Calculated properties

compound, space group, system, theory, remark, result, experiment
germanium monoselenide, -, 2D sheet, DFT (PBEsol), -, conduction band minimum below the vacuum level 3.44 eV, -
cadmium metal, R-3m, -, DFT (PBE), doubtful, average vF 14.05 10⁵ m/s, -
CdZnSe2, R3m, on the lattice of CdZnS2, PBE0@PBE, -, "theoretical direct gap Eg,dir 2.696 eV", "unstrained CdZnSe2 (alloy, F-43m): band gap 2.1 eV (experimental value quoted from Adachi's 2009 compilation)"
Hf3ZrS5Se3, Cm, "biaxial ε∥ = -1%, (100) plane", PBE+D3(BJ), doubtful: the gap is so narrow that the bands may be inverted, orientationally averaged effective hole mass (harmonic average) 0.249 mₑ, -